Calculations on HfSnTe4 (I-4, #82) with MACE-MPA-0 (machine-learned potential) (remark: without LO-TO splitting) yield a highest-frequency Γ mode without LO–TO splitting of 166 cm-1. With SevenNet-l3i5 (machine-learned potential), we obtain for NiRu<sub>2</sub>Si<sub>6</sub> (No. 71) an isotropic shear modulus μ (Hill approximation) of 37.40 GPa and a VRH Young's modulus of 104.6 GPa. With DFT (PBE), we obtain for rutile germania (remark: doubtful) a direction-averaged optical dielectric constant of 4.565 and a n<sub>∞</sub> (orientational average) of 2.136. As measured, it has an electronic permittivity of 4.4 (along c) and a refractive index of 2.016 (crystalline, 6-coordinated Ge, at 589 nm, mean over crystal directions if anisotropic). Calculations on AlB<sub>2</sub>P<sub>3</sub> (No. 155) with DFT (PBEsol) yield a mean density of states in a window of roughly ±0.4 eV centred on E<sub>F</sub> of 0.311 states/eV per atom. With PBE+D3(BJ), we obtain for cadmium metastannate (CdSnO<sub>3</sub>) (No. 155) an enthalpy of formation of -1.5 eV per atom. Calculations on TaHf3N4 (R-3m) (at 1.5 GPa) with r2SCAN meta-GGA yield an a of 3.177 Å, a crystal density of 14.23 g/cm^3, an avg. NN distance r<sub>NN</sub> of 2.237 Å and a mean Hf-site bond distance (CN = 6) of 2.249 Å. With SevenNet-l3i5 (machine-learned potential), we obtain for CrH2 (Fm-3m) (remark: not the ground state; without LO-TO splitting) a highest-frequency Γ mode without LO–TO splitting of 1322 cm-1. With HSE06 hybrid DFT, we obtain for AgI (Fm-3m) a calculated band gap E<sub>g</sub> of 1.6 eV. Experimentally, AgI (phase not stated) has a band gap of 2.8 eV (298 K).